| formula | space group | case | functional | remark | volume [Å³ per atom] | observed |
|---|---|---|---|---|---|---|
| Mo6Ta5Nb | Immm | - | r2SCAN | - | 16.6 | - |
| TiZrHfN2 | Cm | - | r2SCAN | - | 13.2 | - |
| Sn4CuAu2 | R-3m | - | r2SCAN+SOC | - | 22.6 | - |
| W2GaNaO8 | P-3m1 | - | PET-OMAD-S (machine-learned potential) | - | 14.7 | - |
| RhRbS2 | R-3m | - | r2SCAN | - | 21.1 | - |
| K2OsBr6 | Fm-3m | -1% uniaxial strain along [111] | MACE-MPA-0 (machine-learned potential) | - | 33.5 | unstrained K2OsBr6 (Fm-3m): volume 30.35 Å³/atom (diffraction) |
| Al2CoIr2VTi2 | I-4 | - | r2SCAN | - | 14.0 | - |
| WTi2Ge2 | P4/mbm | - | r2SCAN+SOC | - | 15.5 | - |
| K2AgLaCl6 | Fm-3m | - | PBEsol | - | 31.0 | - |
| HgPb3Se2Te2 | Cmmm | - | r2SCAN | - | 30.9 | - |
| CaSr2AsPO8 | R3m | - | r2SCAN | - | 13.1 | - |
| InRuTiSc | P4mm | - | PBEsol | - | 17.5 | - |
| Ni4CaO8 | R-3m | - | PBEsol | - | 11.7 | - |
| Hf3Sn5C4S2O2 | Pm | - | PBEsol | - | 16.0 | - |
| HgCuAgGeSe4 | Ama2 | -1.2% [100] uniaxial strain | CHGNet 0.3.0 (machine-learned potential) | - | 25.8 | - |
| C14H8O2 | P2_1/c | at a pressure of 1.5 GPa | HSE06+D3 | - | 8.9 | C14H8O2 (P21/c) at ambient pressure: volume 9.93 Å³/atom (260 K, diffraction) |
| Mn4Pt3 | R3 | at a pressure of 20 GPa | HSE06 | not the ground state; doubtful | 14.1 | - |
| C10H8Br2Fe | P2_1 | at a pressure of 1 GPa | PET-OMat-S+D3(BJ) (machine-learned potential) | - | 10.5 | C10H8Br2Fe (P21) at ambient pressure: volume 11.53 Å³/atom (100 K, diffraction) |
| CSi4 | I-4m2 | - | PBEsol | - | 15.6 | - |
| rock-salt TaC | Fm-3m | -2.4% biaxial strain in the (111) plane | HSE12 | - | 10.6 | unstrained TaC (Fm-3m): volume 11.04 Å³/atom (diffraction) |
| Ag2HgGeSe4 | Pmn21 | - | N12 | - | 26.4 | - |
| CoPt2Si | Fmmm | - | PBEsol | - | 13.1 | - |
| Li2SnF6 | R3 | - | PBEsol+D3 | - | 11.8 | - |
| In6AgZnAu4Y4Cd2 | Imm2 | - | PBEsol | - | 21.6 | - |